Computed values

[r²SCAN] monoclinic Hf1 N3 Zr2 [C2/m], uniaxial strain ε = -2% along [001]: longest distance from Zr to its first shell of neighbours = 2.332 Å, mean transverse strain = 0.553 %
[PBEsol] orthorhombic Ga2 In1 P1 Sb2 [Imm2]: calculated band gap = 0.00 eV
[PBEsol] BaSr2Ru3O9 [P4/mmm]: volume = 12.2 Å³/atom
[rigid-ion Morse (force field)] SrZrO3 [Pnma], +2.25% biaxial strain in the (001) plane, other dimensions held: energy relative to the unstrained cell = 15.64 meV/atom, mean in-plane stress, positive in tension = 7.541 GPa
[PBE] Ag [Im-3m]: volume = 17.9 Å³/atom; vs lab value: Ag (Fm-3m): volume 17.05 Å³/atom (293 K, diffraction)
[SCAN] hexagonal Al7 Ni1 [P-6m2], ε_biax = +1.5% in the (0001) plane: density of states within about 0.2 eV of the Fermi level = 0.379 states/eV per atom
[PBE] La3LuO6 [Cm]: energy of formation = -3.46 eV/atom
[rev-vdW-DF2] 1T-PdTe2: density of states within about 0.2 eV of the Fermi level = 0.511 states/eV per atom
[PBEsol] tetragonal Fe2 Mn1 Ni9 [P4/mmm], ε_biax = -0.8% in the (001) plane: density of states within about 0.4 eV of the Fermi level = 0.806 states/eV per atom, spin polarisation near the Fermi level = -34.61 %, largest spin moment on one atom = 3.096 μB, energy relative to the unstrained cell = 1.404 meV/atom, mean in-plane stress, positive in tension = -2.342 GPa
[LDA] trigonal As2 B5 Ga1 N4 [P3m1]: volume = 11.1 Å³/atom
[MACE-MPA-0 (machine-learned potential)] tetragonal Al1 Ga1 Ge2 Mn2 [P4mm], ε_biax = -0.8% in the (110) plane: energy relative to the unstrained cell = 1.268 meV/atom, mean in-plane stress, positive in tension = -1.751 GPa
[PBE] In2Ga3AlSb6 [P3m1] (remark: doubtful): elastic constant C44 = 21.70 GPa, Poisson's ratio (Hill average) = 0.292, Vickers hardness (empirical estimate) = 3.071 GPa, longitudinal speed of sound in a polycrystal = 3.668 km/s, transverse speed of sound in a polycrystal = 1.989 km/s, elastic Debye temperature = 207.7 K
[mBJ] CsGaS2-mC16, uniaxial strain ε = -0.5% along [010]: calculated band gap = 4.46 eV
[PBE+D3] LiGeH3O3 [Pna21] (remark: doubtful: it includes the strain energy of another functional's geometry): energy of formation = -1.10 eV/atom
[PBE] orthorhombic O9 Pb3 Ti1 Zr2 [Amm2] (remark: doubtful): mean electron mass = 1.39 m_e
[MACE-MPA-0+D3(BJ) (machine-learned potential)] cubic Ca1 Fe1 H6 Mg1 [F-43m]: volume = 7.9 Å³/atom
[SevenNet-l3i5 (machine-learned potential)] rhombohedral Ag1 Ni1 [R-3m], uniaxial ε_[0001] = +1.5%, ε⊥ = 0 (remark: without LO-TO splitting): top optical phonon = 217 cm-1
[r²SCAN] B2 ZnTi [Pm-3m]: shear modulus (Hill average) = 55.12 GPa, Young's modulus (Hill average) = 144.3 GPa, elastic constant C11 = 151.6 GPa, elastic constant C12 = 113.4 GPa, elastic constant C44 = 108.1 GPa, Poisson's ratio (Hill average) = 0.309
[r²SCAN] trigonal As1 Ga1 In1 N1 [P3m1], ε_biax = -0.5% in the (11-20) plane: density of states within about 0.2 eV of the Fermi level = 0.077 states/eV per atom, energy relative to the unstrained cell = 0.562 meV/atom, mean in-plane stress, positive in tension = -0.923 GPa
[PBE+D3(BJ)] Ta2WMoSe8 [P3m1], -0.75% uniaxial strain along [11-20]: volume = 20.4 Å³/atom
[mBJ] anatase TiO2 [I41/amd], +2% uniaxial strain along [001], other dimensions held: calculated smallest direct gap = 3.539 eV; vs lab value: unstrained TiO2 (anatase, I41/amd): smallest direct gap 3.5 eV
[PBEsol] rutile MgF2 [P42/mnm], at 10 GPa: volume = 10.1 Å³/atom; vs lab value: MgF2 (P42/mnm) at ambient pressure: volume 10.87 Å³/atom (diffraction)
[PBE] cubic Ga4 Mg1 O8 Zn1 [F-43m], ε_biax = +1.2% in the (110) plane: volume = 11.0 Å³/atom
[PBEsol] cubic ordered InSb0.25As0.75 [P-43m]: volume = 29.8 Å³/atom
[SevenNet-l3i5 (machine-learned potential)] PdPt3Ge2Si2 [Pm]: energy of formation = -0.59 eV/atom
[LDA] Fe9Pt2Co [P4/mmm]: net moment = 2.19 μB/atom
[WC+SOC] cubic Li1 Mg1 Pt1 Sn1 [F-43m]: calculated band gap = 0.00 eV
[PBE] rock-salt VN [Fm-3m]: density of states within about 0.2 eV of the Fermi level = 0.882 states/eV per atom, mean Fermi velocity = 4.219 10⁵ m/s
[r²SCAN] orthorhombic Hf1 S9 Sn2 Sr3 [Cmmm]: energy of formation = -1.32 eV/atom
[PBE] white tin (Sn): density of states within about 0.2 eV of the Fermi level = 0.501 states/eV per atom, mean Fermi velocity = 12.39 10⁵ m/s
[PBE] monoclinic Pd1 Pt1 Si4 Ti2 [Pm], ε_biax = -3.6% in the (100) plane: lattice constant a = 5.916 Å, lattice constant b = 3.612 Å, lattice constant c = 5.859 Å, density = 6.760 g/cm³, mean distance to the nearest neighbour = 2.475 Å, shortest distance from Ti to its first shell of neighbours = 2.512 Å
[rev-vdW-DF2] rhombohedral N7 V6 W1 [R-3] (remark: doubtful: it includes the strain energy of another functional's geometry): energy of formation = -1.04 eV/atom